Na2ReCl6 [Fm-3m] by r²SCAN+rVV10 => volume 24.2 Å³/atom
MnAg₁₁O₂ [P-3m1] by r2SCAN => volume 15.8 Å³/atom
anatase-type zirconium(IV) oxide by PBE => volume 14.6 Å³/atom; vs measured: ZrO2 (P21/c): volume = 11.70 Å³/atom (diffraction)
RbKMnAl4O9 [Cm] by r²SCAN+U => volume 11.8 Å³/atom
β-sodium ferrite by r²SCAN+U => volumetric mass density 3.39 g/cm3; vs measured: density = 3.36 g/cm³ (β, orthorhombic, calculated from X-ray cell)
BaMgGeSe4 [Ama2] by HSE06 => calculated minimum direct energy gap 2.82 eV
CsAg2GaF6 [R3] by HSE06 => calculated minimum direct energy gap 3.69 eV
C15 HfW₂ [Fd-3m] by PBE => volumetric mass density 16.40 g/cm3, E_hull (compound itself excluded from the hull) -165 meV per atom, cohesive energy (E_coh) 7.90 eV per atom, DOS(E_F) 0.41 per eV per atom; vs measured: density = 16.8 g/cm³ (approximate)
NdPtIn [Pnma] by PBE (remark: 4f moments left out) => total magnetic moment per atom 0.00 μ_B/atom
FePdOCl3 [Pm] by r²SCAN+U+rVV10 => total magnetic moment per atom 0.00 μ_B/atom
NaHF₂ (sodium acid fluoride) [P6₃/mmc] by rev-vdW-DF2 => calculated minimum direct energy gap 5.88 eV
SCl₅F [P-43m] by r²SCAN+D4 => ΔH_f -0.36 eV per atom